DFT results

La4In2O9 [P21/c] was studied in r²SCAN, where its ΔE<sub>f</sub> equals -3.01 eV per atom.
Within G0W0 with spin-orbit coupling, MgAl2SiAs4 [Pmn21] is found to have a theoretical band-gap energy of 2.38 eV.
Within r²SCAN, NiTiTe<sub>2</sub> [P-3m1] (non-spin-polarized) is found to have an atomic volume of 20.1 Å³ per atom.
Within r²SCAN+U, K<sub>4</sub>Cu<sub>3</sub>O<sub>2</sub>(BO<sub>3</sub>) [P2<sub>1</sub>/m] is found to have a volumetric mass density of 3.09 g/cc and an energy above the convex hull of competing phases of 49 meV/atom.
CoS2 [Pa-3] was studied in r²SCAN, where its rigidity modulus equals 66 GPa and its Young's modulus E equals 166 GPa.
MoBSe [P-3m1] was studied in r²SCAN, where its atomic volume equals 14.9 Å³ per atom.
Within r²SCAN+rVV10, Zn<sub>3</sub>CoS<sub>4</sub> [P-43m] is found to have a magnetization M of 0.00 μB/atom.
Within r²SCAN, BiScGeTe4 [Pnma] is found to have a ΔE<sub>f</sub> of -0.58 eV per atom.
Within GGA-PBEsol, the (114) surface of WRe [P4/nmm] is found to have an E<sub>vac</sub> − E<sub>F</sub> of 4.64 eV.
Within r²SCAN+rVV10, Nb3TeIBr3Cl3 [Cm] is found to have an atomic volume of 27.0 Å³ per atom.
PbLaGaTiO6 [R3] was studied in r²SCANh, where its high-frequency relative permittivity equals 5.49, its minimum optical phonon frequency at q = 0 equals 24 cm-1 and its ω<sub>max</sub>(Γ) with LO–TO splitting equals 782 cm-1.
Within HSE, Mg<sub>2</sub>Al<sub>2</sub>O<sub>5</sub> [P-3m1] is found to have a theoretical band-gap energy of 3.85 eV.
CdGa<sub>4</sub>ON<sub>4</sub> [R3m] (temperature: 300) was studied in Boltzmann equation in r²SCAN, where its mean phonon thermal conductivity at 300 K calculated with the r2SCAN functional equals 33.1 W/mK, its lattice thermal conductivity along the least conductive direction at 300 K (BTE, r2SCAN) equals 8.83 W/mK, its lattice thermal conductivity anisotropy ratio κ<sub>max</sub>/κ<sub>min</sub> at 300 K (BTE, r2SCAN) equals 5.13, its average relative linewidth ⟨Γ/ω⟩ at 300 K from the r2SCAN phonon Boltzmann equation equals 0.74 % and its Wigner coherence term as a fraction of the total lattice thermal conductivity at 300 K (r2SCAN, Boltzmann transport) equals 0.62 %.
Within r²SCAN, Ta<sub>6</sub>Si<sub>2</sub>O<sub>9</sub>N<sub>2</sub> [P-3m1] is found to have an atomic volume of 11.4 Å³ per atom.
Within r²SCAN, Ag<sub>6</sub>Zn<sub>2</sub>Si [P-62m] is found to have a ΔE<sub>f</sub> of 0.04 eV per atom.
Within r²SCAN+rVV10, the (2 2 -1) K<sub>5</sub>Re(CN)<sub>6</sub> surface [C2/m] (remark: may be polar) is found to have an E<sub>surf</sub> of 0.54 J m⁻².
Within r²SCAN, Ta<sub>3</sub>VB<sub>8</sub> [Fmmm] is found to have a volumetric mass density of 10.62 g/cc, an E<sub>coh</sub> per atom of 7.21 eV per atom and a density of states at the Fermi level of 0.298 per eV per atom.
Within r²SCAN, Zr<sub>2</sub>CoNiGeSb [I2<sub>1</sub>2<sub>1</sub>2<sub>1</sub>] is found to have a ΔE<sub>f</sub> of -0.79 eV per atom.
Within Boltzmann equation in r²SCAN+rVV10, Sb2Se3 [P-3m1] (temperature: 300) is found to have an average frequency-normalised phonon broadening at 300 K from r2SCAN including dispersion interactions of 13.5 %.
CaY<sub>2</sub>Se<sub>3</sub> [P-3m1] was studied in r²SCAN, where its ΔE<sub>f</sub> equals -2.12 eV per atom.
BeSc2S4 [Fd-3m] was studied in r²SCAN, where its atomic volume equals 19.0 Å³ per atom.
The (118) surface of Ga2Ge2Se [I41/amd] was studied in r²SCAN, where its E<sub>surf</sub> equals 0.76 J m⁻².
Within r²SCAN, the (210) surface of Nb6InSb [Pm-3] is found to have an E<sub>vac</sub> − E<sub>F</sub> of 4.03 eV.
Within r²SCAN+U, SrMoO4 [P21/c] is found to have a bulk modulus B<sub>0</sub> of 74 GPa. When SrMoO4 (I41/a) is measured, the bulk modulus is 73 GPa (from elastic constants compiled in Landolt-Börnstein).
Within Boltzmann equation in r²SCAN, HgAs<sub>4</sub> [P2<sub>1</sub>2<sub>1</sub>2<sub>1</sub>] (temperature: 300) is found to have an orientation-averaged phonon thermal conductivity at 300 K from r²SCAN Boltzmann transport calculations of 0.65 W/mK, a lattice thermal conductivity along the least conductive direction at 300 K (BTE, r2SCAN) of 0.57 W/mK, a lattice thermal conductivity anisotropy ratio κ<sub>max</sub>/κ<sub>min</sub> at 300 K (BTE, r2SCAN) of 1.31, an average relative linewidth ⟨Γ/ω⟩ at 300 K from the r2SCAN phonon Boltzmann equation of 1.88 % and a Wigner coherence term as a fraction of the total lattice thermal conductivity at 300 K (r2SCAN, Boltzmann transport) of 9.58 %.
LiCoSiO<sub>4</sub> [Imma] was studied in r²SCAN+U, where its magnetization M equals 0.00 μB/atom.
Cu2WSe4 [I-42m] was studied in r²SCAN, where its atomic volume equals 24.8 Å³ per atom.
Within r²SCAN+U, RhVO<sub>4</sub> [Cmcm] is found to have a magnetization M of 0.00 μB/atom.
Within Boltzmann equation in r²SCAN, ordered In<sub>0.2</sub>Ga<sub>0.8</sub>N [Cmc2<sub>1</sub>] is found to have a Wigner coherence term as a fraction of the total lattice thermal conductivity at 300 K (r2SCAN, Boltzmann transport) of 0.33 %, a lattice thermal conductivity anisotropy ratio κ<sub>max</sub>/κ<sub>min</sub> at 300 K (BTE, r2SCAN) of 1.56, a lattice thermal conductivity along the least conductive direction at 300 K (BTE, r2SCAN) of 53.59 W/mK, an average relative linewidth ⟨Γ/ω⟩ at 300 K from the r2SCAN phonon Boltzmann equation of 0.23 % and a mean phonon thermal conductivity at 300 K calculated with the r2SCAN functional of 70.5 W/mK. As measured, In0.2Ga0.8N (alloy, P63mc) has a thermal conductivity of 4.7 W/(m K) (film, doped, 125 nm, along c, 295 K, time-domain thermoreflectance).
Within r²SCAN, Fe7CoAl2Si6 [R-3m] is found to have a volumetric mass density of 6.74 g/cc, an energy above the convex hull of competing phases of 12 meV/atom, an E<sub>coh</sub> per atom of 4.86 eV per atom and a density of states at the Fermi level of 0.12 per eV per atom.
Within r²SCAN, half-Heusler FeTiTe is found to have an atomic volume of 16.6 Å³ per atom.
MgIr<sub>8</sub>Al<sub>7</sub> [R-3m] was studied in r²SCAN, where its bulk modulus B<sub>0</sub> equals 240 GPa.